We ran an estimate of Ce³⁺'s light (PBEsol ΔSCF and a learned potential's force constants, scaled to measurement) on CsGdMgS$_3$ [Cmcm, #63] and found that its estimated Ce³⁺ 5d–4f photoluminescence (PL) energy is 2.76 eV.
When GdBrF2 [P21/m] is calculated with an estimate of Ce³⁺'s light (r²SCAN+U ΔSCF and a learned potential's force constants, scaled to measurement), the estimated Ce³⁺ 5d–4f photoluminescence (PL) energy is 4.18 eV.